[HSE] Nb2O5 [C2/m]: lattice constant a = 8.448 Å, lattice parameter b = 6.668 Å, c lattice constant = 5.716 Å, mean NN distance = 1.843 Å, β (conventional cell) = 129.9 degrees
[r²SCAN] ZrTiO4 [Pmmm], +2.4% uniaxial strain along [010]: lattice constant a = 3.101 Å, lattice parameter b = 6.849 Å, c lattice constant = 6.743 Å, crystal density = 4.709 g/cc, mean NN distance = 2.020 Å, shortest O nearest-neighbour distance = 1.999 Å [experimental value: unstrained ZrTiO4 (orthorhombic, Pbcn): density = 5.15 g/cm³ (theoretical density from unit cell)]
[r²SCAN] Nb2BiS6 [C2/m]: lattice constant a = 11.61 Å, lattice parameter b = 4.826 Å, c lattice constant = 8.427 Å, crystal density = 4.592 g/cc, mean NN distance = 2.452 Å, β (conventional cell) = 115.9 degrees
[HSE] BaAu₂P₄ [Fddd], at 2 GPa: lattice constant a = 6.439 Å, lattice parameter b = 8.885 Å, c lattice constant = 21.71 Å, crystal density = 7.007 g/cc, mean NN distance = 2.396 Å, shortest P nearest-neighbour distance = 2.189 Å [experimental value: BaAu2P4 (Fddd): a = 6.517, b = 8.867, c = 21.844 Å (293 K, diffraction, on the paper's own axes)]
[r²SCAN] Ga4Al3P3Sb4 [R3m], -0.8% biaxial strain in the (0001) plane: lattice constant a = 4.114 Å, c lattice constant = 71.48 Å, crystal density = 4.468 g/cc, mean NN distance = 2.466 Å, shortest Sb nearest-neighbour distance = 2.575 Å, distance from Sb to its farthest first-shell neighbor = 2.674 Å
[r²SCAN] Au₂CuSn [Fm-3m]: lattice constant a = 6.572 Å, crystal density = 13.48 g/cc, mean NN distance = 2.846 Å
[GGA-PBEsol] LaBiIn₂O₆ [Pmn2₁], ε_biax = -1% in the (010) plane: lattice constant a = 8.083 Å, lattice parameter b = 6.065 Å, c lattice constant = 5.574 Å, crystal density = 8.187 g/cc, mean NN distance = 2.179 Å, shortest O nearest-neighbour distance = 2.124 Å
[r²SCAN] PtRhNiAl₃ [P4mm], uniaxially strained by +1.2% along [110]: lattice constant a = 2.960 Å, c lattice constant = 9.024 Å, crystal density = 9.190 g/cc, mean NN distance = 2.541 Å, shortest Pt nearest-neighbour distance = 2.633 Å, distance from Pt to its farthest first-shell neighbor = 3.095 Å
[GGA-PBEsol] Co5Al4 [I4/mmm], -3% biaxial strain in the (001) plane: lattice constant a = 7.363 Å, c lattice constant = 3.806 Å, crystal density = 6.479 g/cc, mean NN distance = 2.323 Å, shortest Al nearest-neighbour distance = 2.255 Å, distance from Al to its farthest first-shell neighbor = 2.487 Å
[HSE] anticotunnite lithium oxide, at 8 GPa: lattice constant a = 4.926 Å, lattice parameter b = 3.002 Å, c lattice constant = 5.656 Å, crystal density = 2.373 g/cc, mean NN distance = 1.897 Å, shortest O nearest-neighbour distance = 1.884 Å [experimental value: Li2O (Fm-3m) at ambient pressure: density = 2.013 g/cm³ (given as specific gravity)]
[r²SCAN] stannite copper zinc germanium selenide: lattice constant a = 5.580 Å, c lattice constant = 11.19 Å, crystal density = 5.535 g/cc, mean NN distance = 2.406 Å [experimental value: a = 5.606 Å (reported as stannite, Cu/Zn disorder likely, X-ray diffraction), density = 5.54 g/cm³ (tetragonal stannite, calculated from X-ray cell)]
[GGA-PBEsol] InWN₃ [Pmc2₁], ε_biax = +1% in the (001) plane (remark: doubtful): lattice constant a = 3.605 Å
[r2SCAN+rVV10] YGaI₂Cl₂ [P-1], ε_biax = -2% in the (001) plane: lattice constant a = 7.656 Å, lattice parameter b = 7.878 Å, c lattice constant = 8.372 Å, crystal density = 3.918 g/cc, mean NN distance = 2.809 Å, shortest Ga nearest-neighbour distance = 2.938 Å
[r²SCAN] Ta₅Mo [Cmmm], at 16 GPa: lattice constant a = 4.537 Å, lattice parameter b = 13.63 Å, c lattice constant = 3.203 Å, crystal density = 16.77 g/cc, mean NN distance = 2.746 Å
[GGA-PBEsol] Ti₂WCo₃AlGe₂ [Pm]: lattice constant a = 6.058 Å, lattice parameter b = 3.696 Å, c lattice constant = 6.080 Å, crystal density = 8.743 g/cc, mean NN distance = 2.427 Å, β (conventional cell) = 118.7 degrees
[r²SCAN] hafnium nitride [P-62m], ε_biax = -3% in the (0001) plane: lattice constant a = 5.217 Å, c lattice constant = 3.071 Å, crystal density = 13.25 g/cc, mean NN distance = 2.169 Å, shortest Hf nearest-neighbour distance = 2.154 Å, distance from Hf to its farthest first-shell neighbor = 2.198 Å [experimental value: unstrained HfN (cubic, Fm-3m): density = 13.84 g/cm³ (theoretical)]